Calculated properties

| Compound | Space group | Case | Theory | Volume [Å³ per atom] | expt. |
|---|---|---|---|---|---|
| CV$_{3}$ | Cmcm | - | r²SCAN | 10.7 | - |
| Sc6Ni16Ge7 | Fm-3m | - | r²SCAN | 13.3 | - |
| Cu$_{4}$Li | I4/m | - | r²SCAN | 11.6 | - |
| Ni$_{3}$Sn | P6$_{3}$/mmc | - | r²SCAN | 12.5 | volume = 12.89 Å³/atom (diffraction) |
| GeTeZr$_{2}$ | R3m | - | r²SCAN | 22.7 | - |
| AlFe$_{3}$Mn$_{4}$ | R$\bar{3}$m | - | r²SCAN | 12.7 | - |
| CoMn$_{3}$Si$_{4}$ | R3 | - | r²SCAN | 11.5 | - |
| calcite-type BGaO$_{3}$ | - | - | r²SCAN | 8.6 | volume = 8.53 Å³/atom (100 K, diffraction) |
| GaTa$_{2}$ | I4/mcm | - | r²SCAN | 16.8 | - |
| Li2CaZn4 | I4/mmm | - | r²SCAN | 17.1 | - |
| Cd$_{4}$Se$_{3}$Te | Pmm2 | - | r2SCAN+rVV10 | 29.8 | - |
| Ni2HfSb | P63/mmc | - | r²SCAN | 15.6 | - |
| As$_{2}$Ca$_{2}$Cd | Cm | - | r²SCAN | 25.0 | volume = 25.00 Å³/atom (296 K, diffraction) |
| Al$_{3}$CuSc$_{2}$ | R$\bar{3}$m | - | r²SCAN | 17.0 | - |
| α-Al2O3 | R-3c | no spin | r²SCAN | 8.5 | Al2O3 (R-3c): volume = 8.47 Å³/atom (diffraction) |
| δ′-NTi$_{2}$ | - | - | r²SCAN | 12.6 | volume = 12.58 Å³/atom (diffraction) |
| NaCl-type CTh | - | - | r²SCAN | 19.3 | - |
| β-MnNi | - | - | r²SCAN | 12.5 | volume = 13.23 Å³/atom (diffraction) |
| GaTa | P4/mmm | - | r²SCAN | 16.3 | - |
| thortveitite-type As$_{2}$Ca$_{2}$O$_{7}$ | - | - | r²SCAN | 14.4 | - |
| Al$_{5}$Ni$_{2}$Zr | I4/mmm | - | r²SCAN | 14.5 | - |
| C$_{4}$Ti$_{3}$V | Pm$\bar{3}$m | - | r²SCAN | 9.8 | - |
| Cu$_{3}$GeTe$_{4}$ | I$\bar{4}$2m | - | r2SCAN+rVV10 | 25.8 | - |
| GaO$_{3}$Si | P$\bar{3}$1m | - | r²SCAN | 11.4 | - |